Simulation summary

[PBEsol] trirutile Ta₂VO₆, AFM stacking of FM (001) layers: largest spin moment on one atom = 2.100 μB, energy relative to the ferromagnetic start = -31.85 meV per V atom
[LDA] rhombohedral VAl₃O₆ (space group #146), (0001) biaxial strain, ε = +2%: largest spin moment on one atom = 1.776 μB
[r2SCAN] CuAu-type NiPt (remark: doubtful): largest spin moment on one atom = 0.930 μB [experimental value: Ni0.5Pt0.5 (alloy, Fm-3m): ordered moment 0.28 μB (for Ni, magnetic diffuse neutron scattering)]
[PBE+U] orthorhombic RbNiVF₆ (space group #74): largest spin moment on one atom = 1.890 μB
[PBE] hexagonal CsMnI₃ (space group #194), (0001) biaxial strain, ε = +2%: largest spin moment on one atom = 4.228 μB, energy relative to the unstrained cell = 1.873 meV/atom, mean in-plane stress, positive in tension = 0.388 GPa [experimental value: unstrained CsMnI3 (P63/mmc): ordered moment 3.7 μB (powder, for Mn, neutron diffraction)]
[WC] MnSe (space group P63/mmc): largest spin moment on one atom = 3.917 μB
[r2SCAN] CaLaVO4 (space group Aem2): largest spin moment on one atom = 1.790 μB
[r2SCAN] thortveitite-type Mn₂P₂O₇: largest spin moment on one atom = 4.569 μB